Computed values

DFT (PBE) gives the (112̄0) surface plane of AuPdSn₂ (P3̄m1) (8.5 Å thin film) a specific surface energy of 0.78 J/m².
DFT (PBE) gives TiTaSiGe (Pmn2₁) a cell parameter a of 3.489 angstrom, a unit-cell edge length b of 7.780 angstrom, a lattice parameter c of 4.774 angstrom, a mass density of 8.446 g cm⁻³, a nearest-neighbor distance averaged over all atoms of 2.600 angstrom and a minimum atomic pair distance r_min of 2.548 angstrom.
DFT-LDA predicts that a two-dimensional (2D) nanosheet of Ga₂SeS (R3m) (N = 2 layers) (remark: doubtful) has a valence band maximum below the vacuum level of 5.67 eV.
DFT (PBEsol) gives the (001) surface plane of tetragonal scheelite bismuth vanadium tetraoxide (5.8 Å thin film) a specific surface energy of 0.35 J/m².
r2SCAN meta-GGA gives the (112̄0) surface plane of Al₂NP (P3m1) (7.0 Å thin film) an EA of 3.51 eV.
r2SCAN meta-GGA predicts that the (010) surface plane of InAl₂AsBi₂ (Cm) (6.7 Å thin film) has a valence band maximum below the vacuum level of 4.72 eV.
optB88-vdW gives a two-dimensional (2D) nanosheet of alpha-hafnium nitride bromide (N = 2 layers) an EA of 4.15 eV.
DFT-LDA predicts that Ag₃In (P3̄m1) has a density of states N(E) averaged over approximately E_F ± 0.2 eV of 0.284 states/eV per atom and a mean Fermi velocity ⟨v_F⟩ of 11.04 10⁵ m/s.
PBE+D3(BJ) gives the (010) surface plane of Ba₃Zn₂As₄ (C2/m) (6.8 Å thin film) (remark: doubtful: it includes the strain energy of another functional's geometry) a specific surface energy of 0.83 J/m².
PET-MAD-S 1.6 (machine-learned potential) predicts that HfZrN (Cmmm) has a volume per atom of 15.7 A^3/atom.
r2SCAN meta-GGA predicts that Cd3ZnS4 (Cm) has a volume per atom of 23.9 A^3/atom.
DFT (PBE) gives chalcopyrite magnesium silicon diphosphide a calculated largest gap near E_F of 1.372 eV and a calculated energy separation between the highest filled and lowest empty states of 1.372 eV. As measured, MgSiP2 (I-42d) has a band gap of 2.34 eV (chalcopyrite, UV-vis-NIR transmittance).
r2SCAN+rVV10 gives neutral V_As in europium iron arsenide (I4/mmm) (25-atom simulation cell) a density of states N(E) averaged over approximately E_F ± 0.4 eV of 1.359 states/eV per atom, a spin polarisation in the vicinity of the Fermi level of 33.87 %, a cell spin magnetic moment of 57.38 Bohr magnetons and a maximum site-projected spin moment of 6.717 Bohr magnetons.
CHGNet 0.3.0 (machine-learned potential) predicts that the (010) surface of CaCd2C3N6 (C2/m) (10.7 Å film) has a specific surface energy of 0.22 J/m².
DFT (PBE) gives neutral Alᵢ in fluorite-type Al₂Cu (Al-rich limit, 24-atom supercell) (remark: doubtful: it includes the strain energy of another functional's geometry) an energy of formation of 1.00 eV.
B3LYP gives F_O in Ba₂LaSbO₆ (R3̄) (substituted fraction x = 1/24) a calculated largest gap near E_F of 2.342 eV, a calculated energy separation between the highest filled and lowest empty states of 1.161 eV and a maximum site-projected spin moment of 0.275 Bohr magnetons.